DFT results

1. InTaS₂Se₂ in Pm, free-standing 2D crystal, 1 monolayer: DFT-HSE06 computed electronic band gap 0.8 eV
2. Al₂Ga₂SbAs₃ in Cmm2: DFT-PBEsol ΔH_f -0.3 eV atom⁻¹
3. CsCl-type SiRu, neutral Si-on-Ru antisite defect (SiRu), simulation box of 32 atoms: DFT-PBEsol density of electronic states g(E) within roughly 0.4 eV on either side of the Fermi level 0.256 states/eV per atom
4. L12 TiCo3 in Pm-3m: PET-OMat-S (machine-learned potential) cell volume per atom 11 Å³ per atom; vs experiment: volume 11.38 Å³/atom (diffraction)
5. Zr₃Si (110) surface in P4₂/n, thickness t = 7.7 Å: r²SCAN+D3(BJ) γ_surf 2.1 J/m2
6. Cu₆Zn (112̄0) surface in R3̄m, thickness t = 5.1 Å: DFT-PBEsol γ_surf 1.7 J/m2
7. Si₃H, free-standing 2D crystal, Br substituted for the outermost H atoms: DFT-r2SCAN CBM depth below vacuum 4.4 eV
8. In4Te2SeS in Cm: PBE+D3(BJ) computed minimum direct energy gap 0.235 eV
9. Na₂Au (101) surface in I4/mcm, thickness t = 4.4 Å: PBE+D4 electron work function 2.8 eV
10. Ta2NbV3N6 in P-6: PET-OMat-S (machine-learned potential) ΔH_f -1.1 eV atom⁻¹
11. anti-Ruddlesden–Popper Ca₄Bi₂O (100) surface, thickness t = 11.8 Å: DFT-r2SCAN γ_surf 1.0 J/m2
12. Hf5GeN8 in R-3m: DFT-PBE harmonic mean of the directional hole effective masses 0.631 m_e, mixing enthalpy with respect to Fd3̄m Ge₃N₄ and Fd3̄m Hf₃N₄ 102.2 meV atom⁻¹
13. AgBiS in Pnma: PET-MAD-S 1.6 (machine-learned potential) cell volume per atom 28 Å³ per atom
14. CaCdI4 in P2/m, sheet, 4 layers: PBE+D3(BJ) valence band maximum below the vacuum level 6.5 eV
15. GaAlO3 in R-3, (0001) surface, 17.7 Å film: HSE06@PBE computed electronic band gap 5.6 eV; vs experiment: GaAlO3 (alloy, R-3c): band gap 6.45 eV (film, XPS energy-loss onset)
16. Au₃Ag in R3̄m, neutral Au vacancy defect (VAu) (site 4 of 4), 32-atom host supercell, Au-rich regime: DFT-r2SCAN energy of formation 0.3 eV